rutile hafnium oxide, +2.4% equibiaxial strain in (001)
functional: DFT (PBE)
volume per atom: 13.1 Å³ per atom
measured: unstrained HfO2 (P21/c): volume 11.53 Å³/atom (diffraction)

B2 MnPd
functional: SevenNet-l3i5 (machine-learned potential)
remark: not the ground state
volume per atom: 15.3 Å³ per atom
measured: volume 15.63 Å³/atom (diffraction)

rhombohedral YSc₂Al₂N₅ (No. 160), -0.75% equibiaxial strain in (101̄0)
functional: DFT (PBE)
volume per atom: 10.8 Å³ per atom

trigonal HgBiS₂ (No. 156)
functional: DFT (PBEsol)
volume per atom: 27.4 Å³ per atom

ZrO2 (P42/nmc), -1.5% biaxial strain in the (110) plane
functional: DFT (PBE)
volume per atom: 11.3 Å³ per atom
measured: unstrained ZrO2 (P42/nmc): volume 11.13 Å³/atom (diffraction)

SnSi5Ge6 (Pm), +1.6% uniaxial strain along [100]
functional: DFT (PBE)
volume per atom: 23.3 Å³ per atom

orthorhombic Ba₂BiTaO₆ (No. 25), +3% equibiaxial strain in (100)
functional: vdW-DF2
volume per atom: 19.9 Å³ per atom

Ge2SSe (P21/m), -1.6% uniaxial strain along [100]
functional: rev-vdW-DF2
volume per atom: 22.0 Å³ per atom

monoclinic ordered ZnS₀.₇₅Te₀.₂₅ (No. 8), -2% equibiaxial strain in (001)
functional: DFT (PBE)
volume per atom: 22.0 Å³ per atom

Mg2ZnO3 (P-3m1), +1% uniaxial strain along [0001]
functional: PET-OMAD-S (machine-learned potential)
volume per atom: 9.5 Å³ per atom

tetragonal Cu₂NF (No. 115)
functional: PET-MAD-S 1.6 (machine-learned potential)
volume per atom: 11.5 Å³ per atom

monoclinic LuScTa₂O₈ (No. 8), uniaxial [100] strain of -3%
functional: DFT (PBE)
volume per atom: 14.4 Å³ per atom